DFT results

We ran the study of doping limits (r2SCAN, against HSE06's band edges) on MgScAlO4 (R3m) and found that its n-type doping limit below the conduction-band bottom is 1.39 eV and its p-type doping limit above the valence-band top is 2.50 eV.

We ran r2SCAN with spin-orbit coupling on gamma-Bi2Sn2O7 and found that its share of Rashba's pattern in the conduction edge's spins in r2SCAN is 0.00 % and its valley splitting of the valence edge in r2SCAN is 0.000 meV.

When a F-for-O substitution in Bi2O2S (Pnnm) is calculated with the study of a defect (r2SCAN, against HSE06's band edges), the defect's formation energy in mid-gap, under the growth that favours it is -0.33 eV.

We ran DFT (r2SCAN) on a neutral O vacancy in ScAsO3 (Pnma) (O-rich) and found that its formation energy is 4.34 eV.

We ran DFT (r2SCAN) on N at an interstitial site in HgZn3O4 (Pmn21) (remark: may include the filling of a band) and found that its binding energy of one added N atom is -3.51 eV.

When Y8ZrTi3Sn4O28 (P2/m) is calculated with r2SCANh, the computed band gap is 4.35 eV.

We ran DD-r2SCANH with spin-orbit coupling on Na3SbSe3 (P213) and found that its excess of the least direct gap over the band gap by DD-r2SCANH is 0.07 eV.

When a vanadium-for-As substitution in SbAsSe3 (Pnma) is calculated with the study of a defect in HSE06 (with r2SCAN+rVV10's lattice and size correction), the defect's donor level by HSE06, below the conduction-band bottom is 0.98 eV, the defect's acceptor level by HSE06, above the valence-band top is 0.67 eV and the defect's deepest level by HSE06, from the nearer band edge is 0.32 eV.

We ran r2SCAN+rVV10 on the (0001) surface of Ga4Se3S (P-6m2) and found that its semilocal ionisation energy is 5.22 eV and its semilocal electron affinity is 3.81 eV.

When SrIr2B2 (Fddd) is calculated with DFT (r2SCAN), the volume is 15.3 Å³/atom. Experiment gives SrIr2B2 (Fddd) a volume of 15.19 Å³/atom (diffraction).

We ran DFT (r2SCAN) on CaCO3 (P321) and found that its net magnetic moment is 0.00 μB/atom.

We ran hybrid DFT (HSE06) on InAsTe3 (P21/m) and found that its computed band gap is 0.33 eV.